First-principles data

PBE gives YSeH (11-20) (space group P-6m2, #187) (thickness t = 9.5 Å) (remark: doubtful: it includes the strain energy of another functional's geometry) a surface energy σ of 1.0 J/m².
r2SCAN predicts that a (001) film of CoAl (about 12 Å thick (on the ordered crystal's own axes), with Ag for the outermost Al) has a net magnetization of 0.6 μ_B/atom.
PBEsol gives hexagonal close-packed Lu (0001) (thickness t = 21.9 Å) (remark: doubtful: it includes the strain energy of another functional's geometry) a surface energy σ of 1.3 J/m².
PBEsol gives the (100) surface of PtNiSi2 (space group Pmn21) (5.3 Å film) a work function φ of 4.8 eV.
HSE03 gives Tl₄V₂O₇ (10-10) (space group P-3m1, #164) (thickness t = 15.8 Å) an electron affinity (EA) of 2.8 eV.
HSEsol predicts that the (0001) surface of SrCd2As2 (space group P-3m1) (14.7 Å film) has a calculated band gap of 1.0 eV.
LDA predicts that Ga₂NAs (11-20) (space group P3m1, #156) (thickness t = 7.1 Å) has an IP of 5.1 eV.
r2SCAN predicts that the (100) surface of NbO2 (space group C2/m) (12.2 Å film) has an average nearest-neighbor distance ⟨dNN⟩ of 1.916 Å, a distance between the top and bottom atomic planes of the slab of 11.91 Å and a minimum interatomic distance of 1.777 Å.
As measured, MoTe2 (P63/mmc) has an electron affinity of 4.14 eV (film, 5.6 nm, UPS valence edge combined with the Tauc gap). LDA gives a sheet of 3R-MoTe2 (space group R3m) (2 layers) (remark: doubtful) an electron affinity (EA) of 3.3 eV.
Experiment gives InP (P63mc) a band gap of 1.42 eV (nanostructure, 300 K, photoluminescence). PBE predicts that wurtzite InP (10-10) (thickness t = 3.6 Å) has a calculated band gap of 1.7 eV.
PBEsol gives BiSbSeTe₂ (010) (space group Cm, #8) (thickness t = 4.2 Å) an electron affinity (EA) of 3.7 eV.
PBE predicts that a neutral Sr vacancy in SrAu5 (space group P6/mmm) (54-atom cell) has an electronic density of states near the Fermi level (within about 0.4 eV) of 0.330 states/eV per atom.
LDA gives VPtSSe₃ (space group Pm, #6) a net magnetization of 0.1 μ_B/atom.
PBEsol gives the (11-20) surface of HgZn3S4 (space group P3m1) (7.7 Å film) an electron affinity (EA) of 4.1 eV.
PBEsol gives NaLiAl2S4 (space group P3m1) a calculated direct band gap of 0.248 eV.
HSE06@PBE predicts that a freestanding sheet of In₃GaTeSe₃ (space group Cm, #8) (layer count 1) has a calculated direct band gap of 1.986 eV.
r2SCAN gives FeB-type TiSi (space group Pnma) an atomic volume of 15 Å^3/atom.
r2SCAN gives the (0001) surface of dhcp Al (space group P63/mmc) (4.7 Å film) (remark: doubtful) an electronic density of states near the Fermi level (within about 0.2 eV) of 0.453 states/eV per atom.
revPBE predicts that HfTiO₄ (001) (space group P2/c, #13) (thickness t = 5.1 Å) has an electron affinity (EA) of 3.2 eV.
PBEsol gives In₃GaN₄ (space group P-43m, #215) (remark: doubtful: it includes the strain energy of another functional's geometry) an energy relative to the composition-weighted average of InN and GaN in their F-43m forms of 29.78 meV per atom.
PBEsol gives YSc₂InN₄ (100) (space group I-4m2, #119) (thickness t = 4.6 Å) a calculated band gap of 1.0 eV.
HSE06@PBE gives MgPbSSe (11-20) (space group R3m, #160) (thickness t = 4.0 Å) an electron affinity (EA) of 2.6 eV.
vdW-DF-C09 predicts that a thin (001)-oriented layer of Pt₂GeSi (roughly 11 angstroms thick, using the ordered phase's crystallographic axes, outermost silicon atoms replaced by tin) has a work function φ of 4.3 eV.
PBE gives AlIn3Ga2N6 (space group P1) an atomic volume of 14 Å^3/atom.